Calculated properties

* VGe (P2₁3): rMS-RPBEl calculated band gap 0.00 eV
* L12 AuCu₃ (Pm3̄m), Zn(Au) center, 1 in every 8 substituted: HSE06 density of states within about 0.4 eV of the Fermi level 0.239 states/eV per atom
* HfAg4 (I4/mmm): r2SCAN volume 18.1 Å³/atom
* chalcopyrite CuBSe₂ (I4̄2d), Bi(Cu) center, 1 in every 10 substituted: AM05 (remark: doubtful: it includes the strain energy of another functional's geometry) substitution energy 3.95 eV
* ordered Cd₀.₆Zn₀.₄Te (Cm), (010) face, 6.7 Å thick film: HSE06 ionization energy 5.74 eV
* CaSc₄Ga₅ (P4/mmm), (110) face, 9.5 Å thick film: r2SCAN calculated band gap 0.00 eV
* FrLuSe₂ (R3̄m), (112̄0) face, 8.2 Å thick film: HSE06 mean distance to the nearest neighbour 2.958 Å, distance between the film's outermost nuclei 7.455 Å, shortest distance between two atoms 2.662 Å
* Cs2Mg2Zn6As3P3 (C2): HSE06 (remark: doubtful: it includes the strain energy of another functional's geometry) energy of mixing from CsMgZn3As3 and CsMgZn3P3 in the Pmm2 structure 2.712 meV/atom
* Nb6BiSb (Pm-3): MS2 density of states within about 0.4 eV of the Fermi level 0.638 states/eV per atom
* Cs₂MgCl₄ (I4/mmm): LDA volume 29.0 Å³/atom; vs observed: Cs2MgCl4 (Pnma): volume = 34.72 Å³/atom (diffraction)
* YAgS₂ (P4̄2₁m): r2SCAN lattice constant a 6.545 Å, lattice constant c 4.092 Å
* Nb₂Si (I4/mcm), (101) face, 7.8 Å thick film: TASK density of states within about 0.2 eV of the Fermi level 0.684 states/eV per atom
* MgGeAs2 (I-42d): PBE0 calculated widest gap near the Fermi level 2.064 eV, calculated gap between filled and empty levels 2.064 eV
* In₁₂SnBi₃ (P4/mmm): PBEsol lattice constant a 4.555 Å, lattice constant c 20.81 Å
* Cs4Cl3F (Pm-3m): PBEsol mean electronic relative permittivity 2.451, long-wavelength refractive index (mean over directions) 1.565, birefringence (extraordinary less ordinary index) 0.000
* K₄Cu₂SbBi (Amm2), Sn(Sb) center, 1 in every 4 substituted: PBEsol (remark: doubtful) net spin moment of the cell 0.500 μB, largest spin moment on one atom 0.073 μB